In the lab, AgAlTe2 (I-42d) shows a volume of 29.31 Å³/atom (diffraction). HSE06 gives AgAlTe2 [I-42d] a volume of 31 Å³/atom.

OFR2 predicts that ZrIr₂Pt [P4/mmm] has a volume of 16 Å³/atom.

PET-OMAD-S (machine-learned potential) predicts that Y₃Ga₂PbGe [Cm] has a volume of 23 Å³/atom.

r2SCAN gives MgCdSc₃Ag [I4/mmm] ((110) plane strained biaxially by -2%) a volume of 21 Å³/atom.

MS-B86bl gives Hf₅IrGa₂ [I4/mmm] a volume of 18 Å³/atom.

HSE06 predicts that MgCePt2P2 [P-3m1] has a volume of 18 Å³/atom.

r2SCAN+D3(BJ) predicts that Ga2SeS [R3m] has a volume of 23 Å³/atom.

BEEF-vdW predicts that thortveitite-type Sc₂Ge₂O₇ (under an applied pressure of 9 GPa) has a volume of 12 Å³/atom.

r2SCAN gives Ni₂Cu₇Sn₃ [P3m1] (under an applied pressure of 5 GPa) a volume of 13 Å³/atom.

r2SCAN gives MnAlB [C2/m] (+1.2% biaxial strain in the (001) plane) a volume of 10 Å³/atom.

HSE06 predicts that Zn₇HgSe₇Te [P3m1] (under uniaxial strain of -2% in the [0001] direction) has a volume of 24 Å³/atom.

Experimentally, unstrained C18H16N2O4 (P-1) has a volume of 9.92 Å³/atom (293 K, diffraction). HSE06+D3 gives C₁₈H₁₆N₂O₄ [P1̄] ((100) plane strained biaxially by -3%) a volume of 9 Å³/atom.

PBEsol gives Mn₄Fe₂PbGa [P4̄m2] (remark: not the ground state; doubtful: the cells may be in different spin or electronic states, so their differences needn't come from the stated change) a volume of 13 Å³/atom.

rVV10 predicts that C₃H₃IN₂O₃ [P2₁/m] has a volume of 13 Å³/atom.

r2SCAN predicts that Y3Sb2Te [P-3m1] has a volume of 30 Å³/atom.

r2SCAN+D3(BJ) predicts that ordered Al₀.₅Ga₀.₅Te [Cm] ((001) plane strained biaxially by -3%) has a volume of 30 Å³/atom.

Experiment gives W (Pm-3n) a volume of 16.42 Å³/atom (diffraction). LDA predicts that W [Pm3̄n] has a volume of 16 Å³/atom.

r2SCAN gives TiPt₃Al₅ [Imm2] (under uniaxial strain of +1% in the [100] direction) a volume of 17 Å³/atom.

PET-MAD-S 1.6 (machine-learned potential) predicts that AgCuHgGeS₄ [I4̄] (under uniaxial strain of -2% in the [100] direction) has a volume of 21 Å³/atom.

PET-OMat-S (machine-learned potential) gives SrP6 [Pm-3m] a volume of 28 Å³/atom.

MS-B86bl predicts that NaTlZn₂P₂ [P3̄m1] has a volume of 22 Å³/atom.

PBEsol predicts that SrAg₃Al₂ [P6/mmm] (under uniaxial strain of +1.5% in the [0001] direction) has a volume of 20 Å³/atom.

rev-vdW-DF2 gives VPt2S2Se4 [P3m1] (spins ferromagnetic) a volume of 20 Å³/atom.

HSE06 gives Zr₂OsCo [R3̄m] (remark: not the ground state) a volume of 17 Å³/atom.

PBEsol predicts that TlZnCdBO₃Cl₂ [R3] (under an applied pressure of 0.5 GPa) has a volume of 22 Å³/atom.

LDA predicts that Pb₃F₄Br₂ [P3̄m1] has a volume of 21 Å³/atom.

When AuCu (P4/mmm) is measured, the volume is 14.39 Å³/atom (diffraction). sX-LDA predicts that AuCu [Pm3̄m] has a volume of 15 Å³/atom.

PBEsol predicts that CuIn₃P₂Te₂ [P4̄m2] has a volume of 27 Å³/atom.

PBEsol predicts that PdFe₆ [C2/m] has a volume of 12 Å³/atom.

GFN1-xTB (tight binding) gives ordered CuI₀.₇₅Cl₀.₂₅ [P4̄3m] a volume of 27 Å³/atom.

PET-OMAD-S (machine-learned potential) gives Zn₂In₂GaGe [P1̄] (P1̄-ordered, unlike-pair fraction 33%) a volume of 20 Å³/atom.

PBEsol predicts that TaZnAl2 [P4/mmm] has a volume of 15 Å³/atom.